DFT results

When ordered YSc₀.₅Ga₀.₅N₂ in R3̄m, no. 166 is calculated with DFT-PBEsol, the C13 is 97.27 GPa, the C33 is 361.3 GPa, the C44 is 84.76 GPa, the Poisson's ratio (Hill) is 0.300, the longitudinal sound speed in the polycrystalline material is 7.147 km s⁻¹ and the isotropic aggregate V_S is 3.817 km s⁻¹.
When RuCoSi₂ in P4/mmm, no. 123 is calculated with DFT-PBEsol, the C13 is 166.9 GPa, the C33 is 441.2 GPa, the C44 is 77.80 GPa, the Poisson's ratio (Hill) is 0.343, the longitudinal sound speed in the polycrystalline material is 6.912 km s⁻¹ and the isotropic aggregate V_S is 3.381 km s⁻¹.
We ran DFT-PBEsol on TiTaC₂ in P4/mmm, no. 123 and found that its C13 is 111.1 GPa, its C33 is 719.9 GPa, its C44 is 197.1 GPa, its Drude plasma energy ħω_p averaged over directions is 6.270 eV, its intraband plasma energy for polarisation parallel to the basal plane is 6.270 eV and its c-axis Drude plasma frequency is 6.270 eV.
When ScCu2 in I4/mmm is calculated with DFT-PBEsol, the C13 is 88.66 GPa, the C33 is 187.4 GPa, the C44 is 55.71 GPa and the Poisson's ratio (Hill) is 0.317.
When TaAlN₂ in P3m1, no. 156 is calculated with DFT-PBEsol, the C13 is 163.3 GPa, the C33 is 419.8 GPa, the C44 is 46.30 GPa, the Drude plasma energy ħω_p averaged over directions is 3.617 eV, the intraband plasma energy for polarisation parallel to the basal plane is 3.546 eV and the c-axis Drude plasma frequency is 3.756 eV.
When InBN2 in P-4m2 is calculated with DFT-PBE, the C13 is 141.5 GPa, the C33 is 407.4 GPa, the C44 is 112.8 GPa, the Poisson's ratio (Hill) is 0.273, the longitudinal sound speed in the polycrystalline material is 7.477 km s⁻¹ and the isotropic aggregate V_S is 4.180 km s⁻¹.
We ran DFT-PBEsol on rutile SnO2 in P42/mnm (at 1.5 GPa) and found that its C13 is 149.3 GPa, its C33 is 411.6 GPa, its C44 is 90.32 GPa and its Poisson's ratio (Hill) is 0.307. Experimentally, SnO2 (P42/mnm) at ambient pressure has a C13 of 155.5 GPa (single crystal) and a Poisson's ratio of 0.29 (single crystal, Voigt-Reuss-Hill average of ultrasonic elastic constants). Experimentally, SnO2 (cassiterite (rutile structure), P42/mnm) at ambient pressure has a C33 of 449.6 GPa (298 K) and a C44 of 103.1 GPa (298 K).
We ran DFT (r2SCAN) on GaBP₂ in P3m1, no. 156 and found that its C13 is 36.50 GPa, its C33 is 320.8 GPa, its C44 is 67.97 GPa, its Poisson's ratio (Hill) is 0.196, its empirical-model Hv is 12.72 GPa and its longitudinal sound speed in the polycrystalline material is 7.711 km s⁻¹.
We ran DFT (r2SCAN) on MoCo2Al in P4/mmm and found that its C13 is 160.3 GPa, its C33 is 370.2 GPa, its C44 is 185.2 GPa, its Drude plasma energy ħω_p averaged over directions is 4.884 eV, its intraband plasma energy for polarisation parallel to the basal plane is 5.091 eV and its c-axis Drude plasma frequency is 4.440 eV.
We ran DFT (r2SCAN) on TiTaN₂ in P6̄m2, no. 187 and found that its C13 is 150.4 GPa, its C33 is 665.2 GPa, its C44 is 123.3 GPa, its Drude plasma energy ħω_p averaged over directions is 4.344 eV, its intraband plasma energy for polarisation parallel to the basal plane is 3.403 eV and its c-axis Drude plasma frequency is 5.783 eV.
We ran DFT-PBEsol on Ru₂RhPt in P4mm, no. 99 and found that its C13 is 217.0 GPa, its C33 is 502.2 GPa, its C44 is 200.0 GPa, its Drude plasma energy ħω_p averaged over directions is 8.156 eV, its intraband plasma energy for polarisation parallel to the basal plane is 8.704 eV and its c-axis Drude plasma frequency is 6.929 eV.
We ran DFT (LDA) on L10 PdZn in P4/mmm and found that its C13 is 176.8 GPa, its C33 is 210.6 GPa, its C44 is 102.6 GPa, its Drude plasma energy ħω_p averaged over directions is 7.515 eV, its intraband plasma energy for polarisation parallel to the basal plane is 6.490 eV and its c-axis Drude plasma frequency is 9.230 eV.
We ran DFT-PBEsol on wurtzite ZnTe in P6₃mc, no. 186 and found that its C13 is 27.32 GPa, its C33 is 99.86 GPa, its C44 is 19.54 GPa, its Poisson's ratio (Hill) is 0.296, its longitudinal sound speed in the polycrystalline material is 3.783 km s⁻¹ and its isotropic aggregate V_S is 2.034 km s⁻¹. Measurements on ZnTe (F-43m) find a Poisson's ratio of 0.3 and a longitudinal speed of sound of 3.8 km/s (298 K).
When ordered Hg₀.₅Mg₀.₅S in R3m, no. 160 is calculated with DFT-PBEsol, the C13 is 40.97 GPa, the C33 is 87.08 GPa, the C44 is 14.22 GPa, the Poisson's ratio (Hill) is 0.371, the longitudinal sound speed in the polycrystalline material is 4.012 km s⁻¹ and the isotropic aggregate V_S is 1.815 km s⁻¹.
We ran DFT (r2SCAN) on TiHfCN in P4/mmm, no. 123 and found that its C13 is 112.1 GPa, its C33 is 541.9 GPa, its C44 is 184.5 GPa, its Drude plasma energy ħω_p averaged over directions is 6.006 eV, its intraband plasma energy for polarisation parallel to the basal plane is 5.973 eV and its c-axis Drude plasma frequency is 6.072 eV.
We ran DFT-PBE on hexagonal close-packed Mg and found that its C13 is 22.43 GPa, its C33 is 70.52 GPa, its C44 is 22.67 GPa, its Poisson's ratio (Hill) is 0.259, its longitudinal sound speed in the polycrystalline material is 6.200 km s⁻¹ and its isotropic aggregate V_S is 3.537 km s⁻¹. Experiment gives it a C13 of 21.7 GPa (single crystal, 298 K, adiabatic, ultrasonic pulse), a C33 of 61.5 GPa (hexagonal, single crystal, 298 K), a C44 of 16.39 GPa (single crystal, 298 K, adiabatic, ultrasonic pulse), a Poisson's ratio of 0.291 (A3, 298 K), a longitudinal speed of sound of 5823 m/s (293 K) and a transverse speed of sound of 3163 m/s, or 3.163 km/s (293 K).